Simulation summary

## wurtz-stannite AgCd2GaS4
PBEsol results
volume: 22.8 Å³ per atom
measured: volume = 23.30 Å³/atom (293 K, diffraction)

## TaCu2Al (P4/mmm)
HSE06 results
volume: 14.0 Å³ per atom